{"formula": "SrAg₂Si₂", "sg": "I4/mmm", "case": "pressure: 3 GPa", "xc": "PBE", "volume [Å³ per atom]": 19.8, "expt.": "SrAg2Si2 (I4/mmm) at ambient pressure: volume 20.11 Å³/atom (diffraction)"}
{"formula": "HfNb₂N₃", "sg": "P3̄m1", "xc": "PW91", "volume [Å³ per atom]": 11.1}
{"formula": "Ga4AlNAs4", "sg": "I-4m2", "xc": "r2SCAN+D3(BJ)", "volume [Å³ per atom]": 19.8}
{"formula": "orthorhombic ZnGeN2", "sg": "Pna21", "xc": "LDA", "volume [Å³ per atom]": 11.1, "expt.": "volume 11.40 Å³/atom (diffraction)"}